Simulation summary

We ran r2SCAN on double perovskite barium manganese tungstate (No. 225) and found that its magnetisation μ0M in r2SCAN is 0.00 T.
When orthorhombic ordered GeTe$_{0.5}$Se$_{0.5}$ (No. 26) is calculated with r²SCAN+D4, the net moment is 0.00 μB per atom.
When monoclinic SrFeSiO$_4$ (No. 9) is calculated with r²SCAN+U, the density is 3.94 g/cm³ and the energy above competing phases is 40 meV/atom.
We ran r2SCAN on hexagonal ordered Mg$_{0.5}$Hg$_{0.5}$ (No. 194) and found that its volume is 21.9 Å³ per atom. Experiment gives Mg0.5Hg0.5 (Pm-3m) a volume of 20.35 Å³/atom (diffraction).
When tetragonal Tc$_3$P (No. 82) is calculated with r2SCAN, the density is 10.01 g/cm³, the energy above competing phases is -21 meV/atom, the cohesive energy is 5.92 eV/atom and the states at Fermi level is 0.92 per eV per atom.
We ran r2SCAN on orthorhombic LuAuBi (No. 62) and found that its theoretical band gap is 0.00 eV.
When CoFe3O6 (Cm) is calculated with r2SCAN, the net moment is 0.10 μB per atom.
When tetragonal BaInO$_2$Cl (No. 99) is calculated with r2SCAN, the net moment is 0.00 μB per atom.
We ran r2SCAN on cubic MnNiP (No. 216) and found that its largest atomic moment is 3.62 μB, its magnetisation is 1.16 T and its size of the spin polarisation at Fermi level is 100 %.
We ran r2SCAN on trigonal HfInB (No. 164) and found that its volume is 16.3 Å³ per atom.
When tetragonal BiCoO3 (P4mm) is calculated with PBE, the energy of formation is -1.02 eV per atom.
When rhombohedral TmLu$_3$C$_2$O$_2$ (No. 166) is calculated with r2SCAN, the energy of formation is -2.01 eV per atom.
When cubic ScCuPb (No. 216) is calculated with r2SCAN, the density is 8.42 g/cm³, the energy above competing phases is -74 meV/atom, the cohesive energy is 4.00 eV/atom and the states at Fermi level is 0.15 per eV per atom.
We ran r²SCAN+rVV10 on trigonal Cs$_2$LiCrCl$_6$ (No. 164) and found that its largest atomic moment is 2.70 μB, its magnetisation is 0.00 T and its lead of parallel spins over the best other order is -1 meV per magnetic atom.
We ran r²SCANh on trigonal AlSiCN (No. 156) and found that its volume is 10.3 Å³ per atom.
When monoclinic Y$_2$Co$_3$Ru$_3$B$_4$ (No. 10) is calculated with r2SCAN, the net moment is 0.08 μB per atom.
We ran PBE on trigonal BeB$_2$H$_2$ (No. 164) and found that its energy of formation is 0.45 eV per atom.
When tetragonal Na$_2$ZnH$_4$ (No. 122) is calculated with HSE06, the theoretical least direct gap is 4.61 eV.
When orthorhombic Ba$_2$SrSb$_2$ (No. 62) is calculated with r²SCAN+rVV10, the net moment is 0.00 μB per atom.
When CrVO4-type titanium(III) orthophosphate (No. 63) is calculated with r²SCAN+U, the theoretical least direct gap is 2.25 eV.
We ran r2SCAN on monoclinic TlAg$_3$O$_3$ (No. 15) and found that its net moment is 0.00 μB per atom.
When LaIrH6 (R-3m) is calculated with r2SCAN, the net moment is 0.00 μB per atom.
We ran r2SCAN on Zr2Pd3ZnIn2 (R3m) and found that its energy of formation is -0.64 eV per atom.
When orthorhombic NiIr$_5$Si$_2$ (No. 42) is calculated with r2SCAN, the volume is 13.3 Å³ per atom.
We ran r2SCAN on rhombohedral lithium monoboride (No. 166) and found that its net moment is 0.00 μB per atom.
When rhombohedral Rb$_2$SmTiSe$_4$ (No. 166) is calculated with HSE06 (remark: 4f levels left out), the theoretical band gap is 2.18 eV.
When tetragonal NiOs$_2$Ir$_2$ (No. 139) (compare: elements) is calculated with RPBE, the volume in RPBE is 13.96 Å³ per atom, the formation energy in RPBE is 0.043 eV per atom and the largest moment on an atom in RPBE is 0.27 μB.
We ran HSE06 on rhombohedral Ag$_2$Ca(CO$_3$)$_2$ (No. 148) and found that its theoretical least direct gap is 3.79 eV.
When hexagonal Zr$_5$Ge$_3$C (No. 193) is calculated with PBE, the density is 7.08 g/cm³, the energy above competing phases is -30 meV/atom, the cohesive energy is 6.44 eV/atom and the states at Fermi level is 0.64 per eV per atom.
When monoclinic MgTeO$_4$ (No. 13) is calculated with derived from r²SCAN and from AFQMC on cohesion (with the RPA's size correction), the cohesive energy by AFQMC per volume is 0.389 eV/Å³.
We ran r²SCAN+rVV10 on Tl2TeCl6 (Fd-3m) and found that its energy of formation is -0.87 eV per atom.
We ran r²SCAN+rVV10 on Tl2CdSiTe4 (I-42m) and found that its net moment is 0.00 μB per atom.